When a (110)-oriented intermetallic ScHfIr2 surface in No. 123 (d_slab = 6.6 Å) is calculated with GGA-PBEsol, the electronic DOS in a window of about ±0.2 eV centered on the Fermi energy is 0.617 states/eV per atom.

When a (100) slab of HfGeTe (roughly 10 Å in thickness, outermost Ge sites occupied by Pb) is calculated with LDA, the electronic DOS in a window of about ±0.2 eV centered on the Fermi energy is 0.356 states/eV per atom.

When intermetallic Ir4CuAl5 in No. 123 is calculated with GGA-PBEsol, the electronic DOS in a window of about ±0.2 eV centered on the Fermi energy is 0.198 states/eV per atom, the modulus of rigidity (Hill average) is 111.8 GPa, the isotropic Young's modulus in the Voigt–Reuss–Hill (VRH) scheme is 286.6 GPa, the single-crystal elastic constant C11 is 355.3 GPa, the single-crystal elastic constant C12 is 146.1 GPa and the single-crystal elastic constant C13 is 166.6 GPa.

When a (10-10)-oriented intermetallic Mg5Cu surface in No. 189 (d_slab = 18.4 Å) is calculated with GGA-PBEsol, the electronic DOS in a window of about ±0.2 eV centered on the Fermi energy is 0.399 states/eV per atom.

When the (010) surface of Ca6Pd5Ag in Cmmm (7.4 Å film) is calculated with GGA-PBEsol (remark: doubtful), the electronic DOS in a window of about ±0.2 eV centered on the Fermi energy is 0.325 states/eV per atom.

When the hafnium titanium germanide HfTiGe4 in No. 38 is calculated with AM05, the electronic DOS in a window of about ±0.2 eV centered on the Fermi energy is 0.320 states/eV per atom.

When a (110)-oriented intermetallic Ir3Ni surface in No. 47 (d_slab = 8.7 Å) is calculated with GGA-PBEsol, the electronic DOS in a window of about ±0.2 eV centered on the Fermi energy is 1.266 states/eV per atom.

When a (100)-oriented intermetallic Pt2AgGa2 surface in No. 127 (d_slab = 3.7 Å) is calculated with HSE06, the electronic DOS in a window of about ±0.2 eV centered on the Fermi energy is 0.385 states/eV per atom.

We ran HSE06 on a (11-20)-oriented intermetallic PdAuBi6 surface in No. 148 (d_slab = 10.5 Å) and found that its electronic DOS in a window of about ±0.2 eV centered on the Fermi energy is 0.328 states/eV per atom.

When intermetallic Ag4Cu3 in No. 107 is calculated with r²SCAN, the electronic DOS in a window of about ±0.2 eV centered on the Fermi energy is 0.270 states/eV per atom.

When AlB2-type CrB2 is calculated with LDA, the electronic DOS in a window of about ±0.2 eV centered on the Fermi energy is 0.874 states/eV per atom, the average vF is 2.776 10⁵ m/s, the spin polarization near EF is 41.66 % and the largest atomic spin magnetic moment is 0.349 μB. As measured, it has an ordered moment of 0.5 μB (for Cr, in a cycloidal order, by neutron scattering, on a very thin sample).

When a (001)-oriented intermetallic HfZrGa2 surface in No. 119 (d_slab = 10.1 Å) is calculated with r²SCAN, the electronic DOS in a window of about ±0.2 eV centered on the Fermi energy is 0.418 states/eV per atom.

We ran HSE06 on the (100) surface of tantalum nickel germanide TaNiGe in No. 62 (d_slab = 6.2 Å) and found that its electronic DOS in a window of about ±0.2 eV centered on the Fermi energy is 0.723 states/eV per atom.

We ran mTASK on intermetallic Ti2Nb in No. 139 and found that its electronic DOS in a window of about ±0.2 eV centered on the Fermi energy is 1.538 states/eV per atom and its average vF is 3.099 10⁵ m/s.

When the (10-10) surface of Sc3Ga4Ge2 in P-62m (17.8 Å film) is calculated with N12, the electronic DOS in a window of about ±0.2 eV centered on the Fermi energy is 0.564 states/eV per atom.

We ran BEEF-vdW on the (101) surface of barium scandium arsenide BaScAs in No. 129 (d_slab = 4.0 Å) and found that its electronic DOS in a window of about ±0.2 eV centered on the Fermi energy is 1.694 states/eV per atom.

When a (100)-oriented intermetallic Ag4Al5 surface in No. 139 (d_slab = 8.6 Å) is calculated with GGA-PBEsol (remark: doubtful), the electronic DOS in a window of about ±0.2 eV centered on the Fermi energy is 0.339 states/eV per atom.

When a (100) slab of intermetallic LaIr2Al2 (thickness ≈ 8 Å, indices referred to the ordered cell, In substituted for the outermost Al) is calculated with LDA, the electronic DOS in a window of about ±0.2 eV centered on the Fermi energy is 0.478 states/eV per atom.

When BaIr2GaSn in P4/nmm is calculated with vdW-DF3-opt1, the electronic DOS in a window of about ±0.2 eV centered on the Fermi energy is 0.435 states/eV per atom.

When a (110)-oriented intermetallic Ca3Mg4La surface in No. 123 (d_slab = 11.1 Å) is calculated with r²SCAN+SOC, the electronic DOS in a window of about ±0.2 eV centered on the Fermi energy is 0.996 states/eV per atom.

We ran r²SCAN on a (110) slab of rubidium manganese copper telluride Rb2MnCu2Te4 (approximately 8 Å thick, indexed in the unit cell of the ordered structure) (remark: doubtful) and found that its electronic DOS in a window of about ±0.2 eV centered on the Fermi energy is 0.324 states/eV per atom and its spin polarization near EF is 52.70 %.

When the (100) surface of calcium manganese antimonide CaMnSb2 in No. 129 (d_slab = 8.6 Å) is calculated with HISS (remark: not the ground state), the electronic DOS in a window of about ±0.2 eV centered on the Fermi energy is 0.209 states/eV per atom, the spin polarization near EF is 28.94 % and the largest atomic spin magnetic moment is 4.153 μB.

When a (100)-oriented intermetallic Ba2Ag surface in No. 139 (d_slab = 12.2 Å) is calculated with HSE06, the electronic DOS in a window of about ±0.2 eV centered on the Fermi energy is 0.796 states/eV per atom.

When a (110)-oriented intermetallic YAg2In surface in No. 225 (d_slab = 7.3 Å) is calculated with r²SCAN+rVV10, the electronic DOS in a window of about ±0.2 eV centered on the Fermi energy is 0.579 states/eV per atom.